According to LDA, Ba2Al2O5 (P4/mmm) has an enthalpy of formation of -3.11 eV/atom.

At the r2SCAN level, La4Ni3PdO10 (P-1) shows a volume of 13.0 Å^3/atom.

At the PET-OMat-S (machine-learned potential) level, FeIn3 (P4_2/mnm) (remark: without LO-TO splitting) shows a top zone-centre optical mode of 251 cm⁻¹.

According to HSEsol, C7H8As2O2 (Cc) has a theoretical smallest direct gap of 1.493 eV.

At the PBEsol level, HfZrO4 (I4_1/a) (+1% biaxial strain in the (001) plane, other dimensions held) shows a minimum optical phonon frequency ω_min at the Γ point (imaginary modes negative) of 73.88 cm⁻¹, an average ε_∞ of 5.368, a directionally averaged long-wavelength refractive index of 2.317 and an extraordinary minus ordinary refractive index of -0.141.

At the HSEsol level, NbAs (I4_1md) (-1.5% uniaxial strain along [110]) shows a theoretical E_gap of 0.00 eV. In experiments on unstrained NbAs (I41md), the band gap is 0 eV (a metal, no gap).

According to PBEsol, In3Ga3N3PAs2 (P1) (at 1.5 GPa) has a volume of 18.1 Å^3/atom.

At the PBEsol level, HgIn4As4S (R3m) shows an enthalpy of formation of -0.20 eV/atom.